DFT results

[HSE06] 1T-palladium diselenide, -2% uniaxial strain along [0001]: V/N = 20.0 A^3/atom; vs experiment: unstrained PdSe2 (Pbca): volume 21.20 Å³/atom (diffraction)
[LDA] LaPt2GaGe (space group I4mm): V/N = 18.8 A^3/atom
[r2SCAN+SOC] tetragonal HfZn2Ge (space group P4/mmm): V/N = 16.0 A^3/atom
[r2SCAN+D3(BJ)-ATM] ilmenite-type calcium stannate: V/N = 13.3 A^3/atom; vs experiment: volume 13.29 Å³/atom (diffraction)